Simulation summary

| Compound | Space group | System | Functional | Result | measured |
|---|---|---|---|---|---|
| FeCo2PtN | P4/mmm | at 6 GPa | r2SCAN meta-GGA | net magnetization 1.29 μB per atom | - |
| Ta₄Mn | No. 87 | - | DFT (PBEsol) | volume per atom 16.2 Å^3/atom | - |
| MgAl₂SnO₆ | No. 164 | - | GW (G₀W₀@HSE06) | onset of the high-absorption region (α ≥ 10/μm) 7.421 eV; power reflection coefficient at 589 nm 6.616 %; real part of the complex refractive index at 589 nm 1.693; 589 nm extinction coefficient 0.000; real part of the complex refractive index at 193 nm 1.819; 193 nm extinction coefficient 0.093 | - |
| In₇Te₁₀ | No. 155 | 4.5 GPa | r2SCAN meta-GGA | calculated E_g^dir 1.318 eV | - |
| Sc₄CoCu₂Ga | No. 166 | biaxially strained by +2.4% in the (101̄0) plane, cell otherwise fixed | r2SCAN meta-GGA | average nearest-neighbour interatomic distance 2.755 Å; distance from gallium to the closest atom in its first coordination shell 2.871 Å; longest Ga–neighbour distance in the first coordination sphere 3.283 Å | - |
| C₁₂H₁₂S₄ | No. 14 | 8 GPa | TASK | electron effective mass 3.46 m₀ | - |
| Ga₃AlN₃P | No. 160 | - | DFT (PBEsol) | volume per atom 13.1 Å^3/atom | - |
| TiB | Pnma | -2.4% biaxial strain in the (010) plane | rVV10 | volume per atom 10.3 Å^3/atom | unstrained TiB (Pnma): volume = 10.67 Å³/atom (diffraction) |
| CoIn₃ | No. 136 | - | DFT-LDA | density of electronic states g(E) within roughly 0.4 eV on either side of the Fermi level 0.473 states/eV per atom | - |
| Ge₃Hg₃Se₅Te | No. 12 | - | DFT (PBEsol) | density of electronic states g(E) within roughly 0.4 eV on either side of the Fermi level 0.280 states/eV per atom | - |
| C₁₈H₁₆N₂S₄ | No. 2 | - | r2SCAN+D3(BJ) | enthalpy of formation -0.01 eV per atom | - |
| In₂AsPS₆ | No. 47 | - | HSE06 hybrid DFT | volume per atom 26.8 Å^3/atom | - |